Calculated properties

We ran PBEsol on ZrRuGe2Si2 (space group #5) and found that its E_form is -0.37 eV per atom. When K2PdC2 (space group #164) (lattice fixed to that of Rb2PdC2) is calculated with revPBE, the calculated bandgap energy is 1.32 eV. In the lab, K2PdC2 (P-3m1) shows an optical gap of 2.55 eV (at the absorption edge's inflection point, at an unstated temperature, by diffuse reflectance, on a powder).